Calculated properties

r²SCAN+D4 predicts that WOCl₄ in I4, #79 has a lowest optical phonon frequency of 76 1/cm, a frequency of the highest optical mode at the Γ point (LO–TO splitting included) of 921 1/cm, a total hyperbolic bandwidth of 158 1/cm and a lowest polar transverse optical phonon frequency ωTO of 143 1/cm.

r²SCAN predicts that MgCo₄BeSi₂ in P4/mmm, #123 has a mass density of 6.51 g/cm³, a decomposition energy ΔEd (compound minus competing phases) of 54 meV atom⁻¹, a cohesive energy of 4.55 eV atom⁻¹ and a density of states at the Fermi energy of 0.17 per eV per atom.

r²SCAN gives AlSbO₄ in Cmmm, #65 a highest hole effective mass in any crystal direction of 1.76 mₑ, an energy separation between the highest and second-highest valence bands at the VBM k-point of 0.68 eV, a minimum vertical separation between the two lowest conduction bands near the CBM of 3.59 eV and a smallest separation ΔE_min to the next band for near-edge hole states of 0.60 eV.

r²SCAN gives Ba₃LuSb₂O₉ in Immm, #71 (gap: G0W0, wavelength: 285, thickness: 500) a computed Kane energy EP of the lowest direct interband transition of 1.85 eV.

r²SCAN+rVV10 gives TlAlMo₂O₈ in P3̄m1, #164 a formation enthalpy of -2.26 eV atom⁻¹.

r²SCAN+rVV10 gives Cs2HgCl4 in P21/c a computed electronic band gap of 3.44 eV.

vdW-DF-cx predicts that PbTa2S4 in R-3m has a mass density of 8.20 g/cm³, a decomposition energy ΔEd (compound minus competing phases) of 34 meV atom⁻¹ and a density of states at the Fermi energy of 0.61 per eV per atom.

PBEsol with the coupling to phonons gives Y₂MgTlPb₂ in Immm, #71 a γ of 8.70 mJ/(mol K²).

HSE gives TiO(SeO₃) in P2₁/c, #14 a computed electronic band gap of 4.17 eV.

HSE predicts that Zn2GaSbSe2 in P3m1 has a computed smallest direct band-gap energy Eg,dir of 0.84 eV.

G0W0@r²SCAN predicts that SnClF in P2₁/m, #11 (start: r²SCAN) has a min. Eg^dir (G0W0, r2SCAN start) of 5.34 eV and a ΔEg (direct minus fundamental, G0W0 from r²SCAN) of 0.28 eV.

r²SCAN gives ThCoB₄ in Cmmm, #65 a mass density of 8.73 g/cm³, a decomposition energy ΔEd (compound minus competing phases) of 121 meV atom⁻¹, a cohesive energy of 6.41 eV atom⁻¹ and a density of states at the Fermi energy of 0.16 per eV per atom.

phonons alone in r²SCAN, at 300 K predicts that Hf₂GeTe₂ in P3̄m1, #164 has a r2SCAN electron mean free path at 300 K of 12.5 nm.

r²SCAN+rVV10 gives NaLi₄InO₄ in P2/c, #13 a mass density of 4.00 g/cm³, a decomposition energy ΔEd (compound minus competing phases) of 30 meV atom⁻¹ and a cohesive energy of 4.11 eV atom⁻¹.

r²SCAN+rVV10 predicts that Hg₃Se₂Cl₂ in I2₁3, #199 has a pressure derivative of the average refractive index (dn/dP) of 43.81 10⁻³ per GPa, a highest AO figure of merit for longitudinal acoustic waves of 165.5 10⁻¹⁵ s³/kg and a maximum Brillouin figure of merit n⁷p²/(ρv) of 1224.8 10⁻⁹ m² s/kg.

HSE predicts that KBiS₂ in R3̄m, #166 has a magnetic moment per atom of 0.00 μ_B/atom.

GGA-PBE predicts that Li₆PtTe₂ in Fm3̄m, #225 has a volume of 19.9 A^3/atom.

r²SCAN predicts that TlAlO₂ in Fd3̄m, #227 (remark: without LO-TO splitting) has a top zone-centre optical mode of 964 1/cm.

r²SCAN predicts that NaRh₂O₃(OH) in P2₁/m, #11 has a volume of 10.0 A^3/atom.

AMSET (r²SCAN's bands fitted to HSE06's, with spin-orbit coupling) gives Li₄MgSeS₂ in R3m, #160 (temperature: 300, bands: hse06, carriers: holes, doping: 19) a Fröhlich scattering fraction for holes in the impurity-free crystal at 300 K of 80 %, an inverse hole lifetime due to polar phonons in the impurity-free crystal at 300 K of 87.2 per ps and a p-type Seebeck coefficient S (10¹⁹ cm⁻³, 300 K, AMSET) of 291 uV/K.

r²SCAN predicts that LaRhSi in P2₁3, #198 has a volume of 21.8 A^3/atom.

perturbation theory (r²SCAN) gives PdGeS3 in Pmma (temperature: 300, bands: hse06, carriers: holes, doping: 19) an ε∞ (AMSET input) of 7.5.

PET-OMat, anharmonic (SCPH), on a structure that the potential relaxed and DFT didn't gives Ag₂PbSe₂ in Pnma, #62 (temperature: 600) a static frequency of the softest supercell mode at 600 K from SCPH with an MLIP of -19 1/cm, a static ω of the softest cell-doubling phonon (T = 600 K, SCPH, ML potential) of -16 1/cm, a lowest static optical phonon frequency at Γ (SCPH, ML potential, 600 K) of -19 1/cm, a lowest static optical phonon frequency at Γ, if that mode is polar (SCPH, ML potential, 600 K) of -19 1/cm, an anharmonicity measure σ including zero-point motion at 600 K from SCPH with a machine-learned potential of 0.69 and a degree of anharmonicity σ at 600 K from SCPH with a machine-learning interatomic potential, neglecting zero-point vibrations of 0.70.

r²SCAN gives LiOs₂Si₂ in I4/mmm, #139 a formation enthalpy of -0.24 eV atom⁻¹.

HSE gives Cs4CdP2 in C2/m a computed smallest direct band-gap energy Eg,dir of 1.41 eV.

a Pourbaix diagram (r²SCAN, with tabulated energies of ions and oxides) gives BaSrNb₂O₆ in Fm3̄m, #225 (pH: 7) a ΔG_pbx (pH 7, 1.23 V) of 0.46 eV atom⁻¹, a fraction of non-O, non-H atoms dissolved or released as gas at pH 7 and 1.23 V of 38 % and a Pilling–Bedworth ratio for the O-containing solids formed at pH 7 and 1.23 V of 0.8.

GGA-PBEsol predicts that Sm₃InC in Pm3̄m, #221 has an isochoric thermal pressure coefficient γV at 300 K calculated with PBEsol of 1.84 MPa/K.

r²SCAN predicts that Tl₂TaMoS₄ in P6̄m2, #187 has a transparency bandwidth above the lowest plasmon energy of 0.00 eV, a spectral bandwidth of optical hyperbolicity of 0.19 eV, a CIE 1976 a,b chroma of 4, a lightness L* of 67, an a* value of -1 and a color coordinate b* of -4.

vdW-DF-cx predicts that BiTe in P3̄m1, #164 has a magnetic moment per atom of 0.00 μ_B/atom.

scattering in proportion to the density of states in r²SCAN with spin-orbit coupling predicts that Sc₂CCl₂ in R3̄m, #166 (temperature: 600, doping: 20) has a thermoelectric power for 10²⁰ electrons/cm³ at 600 K assuming a relaxation time inversely proportional to the density of states of -281 uV/K and a Seebeck coefficient α at 600 K for 10²⁰ cm⁻³ hole doping with relaxation time τ ∝ 1/DOS of 298 uV/K.

r²SCAN+rVV10 gives B2AsS in P-3m1 (remark: or more) a highest hole effective mass in any crystal direction of 50 mₑ.

r²SCAN predicts that V₃MoH₄ in C2/m, #12 has a mass density of 6.40 g/cm³, a decomposition energy ΔEd (compound minus competing phases) of 110 meV atom⁻¹, a cohesive energy of 3.76 eV atom⁻¹ and a density of states at the Fermi energy of 0.45 per eV per atom.